Computed values

crystal  space group  case  functional  mean atomic volume [A^3/atom]  experiment
Ti5NbC3N3  #156  -3% uniaxial strain along [1-100]  GFN1-xTB (tight binding)  8.9  -
HfTiO4  I-4m2  +1% biaxial strain in the (001) plane  PET-OMat-S (machine-learned potential)  13.0  -
rock-salt BaSe  #225  -  r²SCAN  37.1  volume 35.94 Å³/atom (diffraction)
Ti4V3MoN4  #25  -3% biaxial strain in the (010) plane  PET-MAD-S 1.6 (machine-learned potential)  11.2  -